{"compound": "Sc3AgZn3Si2", "space_group": "P-62m", "method": "GGA-PBEsol", "resistivity at 300 K [μΩ cm]": 23.2}
{"compound": "ordered HfIn0.5Al0.5", "space_group": "I-4m2", "method": "GGA-PBEsol", "resistivity at 300 K [μΩ cm]": 28.8}
{"compound": "Zn2ZrSb", "space_group": "I-4m2", "method": "r²SCAN", "resistivity at 300 K [μΩ cm]": 27.5}
{"compound": "Sc2Ru3Sn", "space_group": "Cmmm", "method": "GGA-PBEsol", "resistivity at 300 K [μΩ cm]": 12.5}
{"compound": "ScTi5", "space_group": "P-62m", "method": "r²SCAN", "resistivity at 300 K [μΩ cm]": 59.4}
{"compound": "RhRuZrMg", "space_group": "F-43m", "method": "GGA-PBEsol", "resistivity at 300 K [μΩ cm]": 10.5}
{"compound": "beta-elemental tin", "space_group": "I4_1/amd", "system": "ε_[110] = +3%, uniaxial", "expt.": "unstrained Sn (I41/amd): resistivity = 11.5 μΩ cm (polycrystal, 273 K, handbook value)", "method": "r²SCAN", "resistivity at 300 K [μΩ cm]": 11.3}
{"compound": "Cu2SrGe", "space_group": "R-3m", "method": "GGA-PBEsol", "resistivity at 300 K [μΩ cm]": 20.4}
{"compound": "Au7Pd", "space_group": "Fm-3m", "method": "GGA-PBEsol", "resistivity at 300 K [μΩ cm]": 3.2}
{"compound": "MoTiSi2", "space_group": "Pmn2_1", "method": "r²SCAN", "remark": "doubtful", "resistivity at 300 K [μΩ cm]": 89.8}
{"compound": "Nb4C2SiSn", "space_group": "P-6m2", "system": "on the lattice of Hf4C2SiSn", "method": "GGA-PBEsol", "resistivity at 300 K [μΩ cm]": 31.0}
{"compound": "PtLu", "space_group": "Cmcm", "system": "with the lattice vectors of YPt", "method": "r²SCAN", "resistivity at 300 K [μΩ cm]": 17.1}
{"compound": "Al2PtSrSi", "space_group": "I4mm", "method": "r²SCAN", "resistivity at 300 K [μΩ cm]": 16.7}
{"compound": "NbMoCuAl5", "space_group": "Pmm2", "method": "r²SCAN", "resistivity at 300 K [μΩ cm]": 34.8}
{"compound": "Ta2SiP3", "space_group": "P-4m2", "method": "GGA-PBEsol", "resistivity at 300 K [μΩ cm]": 37.2}
{"compound": "TaAgPtPd", "space_group": "I-4m2", "system": "on the lattice of TaRhPtPd", "method": "GGA-PBEsol", "resistivity at 300 K [μΩ cm]": 47.9}
{"compound": "cubic rhenium(VI) oxide", "system": "uniaxially strained by +1.5% along [111], zero transverse strain", "expt.": "unstrained ReO3 (Pm-3m): resistivity = 9.2 μΩ cm (295 K)", "method": "r²SCAN", "resistivity at 300 K [μΩ cm]": 6.5}
{"compound": "LaSnN", "space_group": "P4/nmm", "method": "GGA-PBEsol", "remark": "doubtful", "resistivity at 300 K [μΩ cm]": 69.3}
{"compound": "Ni6TiSi4", "space_group": "P-6m2", "method": "r²SCAN", "resistivity at 300 K [μΩ cm]": 52.3}
{"compound": "CuAuYMg", "space_group": "F-43m", "method": "r²SCAN", "remark": "doubtful: two programs disagree under PBEsol", "resistivity at 300 K [μΩ cm]": 25.2}
{"compound": "Al4Ir2Rh", "space_group": "R-3m", "system": "with the lattice vectors of RhCo2Al4", "method": "r²SCAN", "resistivity at 300 K [μΩ cm]": 10.2}
{"compound": "ZnZrSc", "space_group": "P4/nmm", "method": "r²SCAN", "resistivity at 300 K [μΩ cm]": 68.0}
{"compound": "TiWN", "space_group": "P31m", "method": "GGA-PBEsol", "resistivity at 300 K [μΩ cm]": 35.6}
{"compound": "Al5Mo", "space_group": "P-62m", "method": "r²SCAN", "resistivity at 300 K [μΩ cm]": 30.3}
{"compound": "ZnY2Sb4", "space_group": "P-4m2", "method": "GGA-PBEsol", "resistivity at 300 K [μΩ cm]": 19.7}
{"compound": "MgSc2CSn", "space_group": "P4/mmm", "method": "GGA-PBEsol", "remark": "doubtful", "resistivity at 300 K [μΩ cm]": 25.3}
{"compound": "Nb4GaGeC2", "space_group": "P-6m2", "method": "r²SCAN", "resistivity at 300 K [μΩ cm]": 25.7}
{"compound": "W4V", "space_group": "R-3m", "method": "r²SCAN", "resistivity at 300 K [μΩ cm]": 4.5}
{"compound": "Mo3Ti", "space_group": "P4/nmm", "method": "GGA-PBEsol", "resistivity at 300 K [μΩ cm]": 7.7}
{"compound": "Cu2LaSrAs2", "space_group": "P-3m1", "system": "with the lattice vectors of SrLaPt2As2", "method": "r²SCAN", "resistivity at 300 K [μΩ cm]": 97.8}
{"compound": "CuNi2Ru", "space_group": "P-6m2", "system": "ε_[1-100] = -2.25%, uniaxial", "method": "GGA-PBEsol", "resistivity at 300 K [μΩ cm]": 9.0}
{"compound": "ordered Zr0.5Ti0.5ZnSi2", "space_group": "P4mm", "system": "with the lattice vectors of ZrTiCu2Si4", "method": "r²SCAN", "resistivity at 300 K [μΩ cm]": 43.3}